Formula  Symmetry  Case  Theory  Remark  Result  experiment
tetragonal AgCu$_{11}$Al$_{4}$  P$\bar{4}$m2, no. 115  -  EAM (force field)  doubtful: it relaxed to a cell whose proportions differ from the given one's by over 8%; without LO-TO splitting  top optical phonon 291 cm-1  -
tetragonal ordered Sr$_{0.5}$Ba$_{0.5}$NbO$_{3}$  P4/mmm, no. 123  -  DFT (LDA)  -  density of states within about 0.2 eV of the Fermi level 0.241 states/eV per atom  -
matlockite-type calcium hydride bromide  -  under biaxial strain of +2% in the (001) plane  revPBE+D3(BJ)  -  volume 18.4 Å³/atom  unstrained CaHBr (P4/nmm): volume = 19.62 Å³/atom (diffraction)
TaNi4As2  P42/mnm  -  DFT (PBE)  -  lattice constant a 6.976 Å; lattice constant c 3.722 Å  -
tetragonal Mg$_{4}$PbP$_{2}$As$_{2}$  P4/mmm, no. 123  -  MACE-MPA-0 (machine-learned potential)  without LO-TO splitting  top optical phonon 410 cm-1  -
WSe2  -  sheet, on the lattice of WS2  hybrid DFT (HSE06)  -  calculated smallest direct gap 2.800 eV  -
NaSbSeTe  -  sheet  RPBE  -  ionization energy 4.91 eV  -
Fe7CoNi6  P4/mmm  +1.2% uniaxial strain along [001]  DFT (PBEsol)  -  mean transverse strain -0.465 %  -
orthorhombic Co$_{2}$PtPd  Pmmm, no. 47  -  DFT (PBEsol)  -  density of states within about 0.2 eV of the Fermi level 1.156 states/eV per atom; mean Fermi velocity 3.114 10⁵ m/s; spin polarisation near the Fermi level -68.66 %; largest spin moment on one atom 1.872 μB  -
SbBiSeTe$_{2}$  -  ultrathin sheet  DFT (PBEsol)  doubtful  electron affinity 4.46 eV  -
cubic indium nitride  -  under biaxial strain of -3% in the (001) plane  PBE+D3(BJ)  -  volume 15.6 Å³/atom  unstrained InN (P63mc): volume = 15.39 Å³/atom (diffraction)
hexagonal ReWS$_{4}$  P$\bar{6}$m2, no. 187  at the lattice parameters of TaWS$_{4}$  r2SCAN+rVV10  -  net moment 0.14 μB/atom  -